DFT (PBEsol) predicts that orthorhombic PdNiSi$_2$ (Pmn2$_1$) has an a-axis lattice constant of 3.397 angstrom, a lattice parameter b of 5.362 angstrom, a lattice parameter c of 5.822 angstrom, a calculated density of 6.930 g/cm3, a ⟨d$_{NN}$⟩ of 2.334 angstrom and a minimum atomic pair distance r$_{min}$ of 2.332 angstrom.
r²SCAN+D3(BJ) gives rhombohedral Sr$_2$N (R$\bar{3}$m) a density of states within about 0.2 eV of the Fermi energy of 0.293 states/eV per atom and a mean Fermi speed of 5.061 10⁵ m/s.
r²SCAN+D4 predicts that SrZn2N2 (P-3m1) has a calculated energy gap of 0.9 eV. Measurements on it find a band gap of 1.6 eV (powder).
DFT (PBE) gives trigonal Au$_3$In$_2$Ga$_4$(10$\bar{1}$0) surface (P$\bar{3}$m1) (thickness t = 7.7 Å) an electron work function of 4.2 eV.